DFT results

LDA run on InBN2 in P-4m2 finished: volume = 9.7 Å³ per atom
GFN1-xTB (tight binding) run on wurtzite boron phosphide, at a pressure of 3 GPa finished: volume = 11.8 Å³ per atom; vs observed: BP (F-43m) at ambient pressure: volume = 11.68 Å³/atom (diffraction)
r2SCAN run on Ag2AuGe (silver gold germanide) in F-43m finished: density = 11.42 g/cm³, mean distance to the nearest neighbour = 2.840 Å, lattice constant a = 6.559 Å, mean distance from the Ag site to its 8 nearest neighbours = 2.840 Å
PW91 run on antifluorite rubidium sulfide in Fm-3m, +1.5% uniaxial deformation along [001] finished: electron effective mass = 0.34 electron masses